Simulation summary

[optB88-vdW] magnesium zinc oxide MgZnO₂ (P-4m2), biaxial ε_∥ = -1.2%, (001) plane: atomic volume = 12 Å³ per atom
[CHGNet 0.3.0 (machine-learned potential)] TaMn2 (P63/mmc), +1.6% biaxial strain in the (0001) plane: atomic volume = 13 Å³ per atom; vs experiment: unstrained TaMn2 (P63/mmc): volume = 13.26 Å³/atom (diffraction)